Simulation summary

r2SCAN meta-GGA gives a film with its surfaces parallel to the (001) planes of AuCsTe (about 14 Å thick, with Rb for the outermost Cs) an ionisation energy of 3.89 eV. r²SCAN+rVV10 gives monoclinic B7GaNb6Ti2 in Cm (far pair) a DOS within ~0.4 eV of E_F of 0.286 states/eV per atom and a binding energy E_b of the defect pair (negative for attraction) of 0.028 eV. vdW-DF2 predicts that a 2D form of rhombohedral vanadium ditelluride (VTe2) in R3m (2 layers) has an E_vac − E_F of 5.19 eV. Experiment gives VTe2 (P-3m1) a work function of 4.7 eV (film, 1 layer, (001) face, 300 K, synchrotron photoemission). r2SCAN meta-GGA predicts that the orthorhombic AsBa4Se2 (110) surface in Cmcm (8.7 Å film) has an ionisation energy of 2.02 eV. HISS gives a silver-on-copper substitution (next to 8 Al, 1 Cu and 5 Ir) in tetragonal Al8Cu3Ir2Ni3 in P4mm (1 in 6) a DOS within ~0.4 eV of E_F of 0.246 states/eV per atom. optPBE-vdW predicts that cubic Ir4NbSn7 in Fd-3m (far pair) (remark: doubtful: it includes the strain energy of another functional's geometry) has a binding energy E_b of the defect pair (negative for attraction) of 0.678 eV. GGA-PBEsol gives a neutral scandium monovacancy (14-fold site) in orthorhombic Ag2CoSc3 in Cmmm (36-atom cell, from the pure elements) an E_form of 1.35 eV. r2SCAN meta-GGA predicts that tetragonal NdRhSi3 in I4mm has a magnetic moment per atom of 0.64 Bohr magnetons per atom.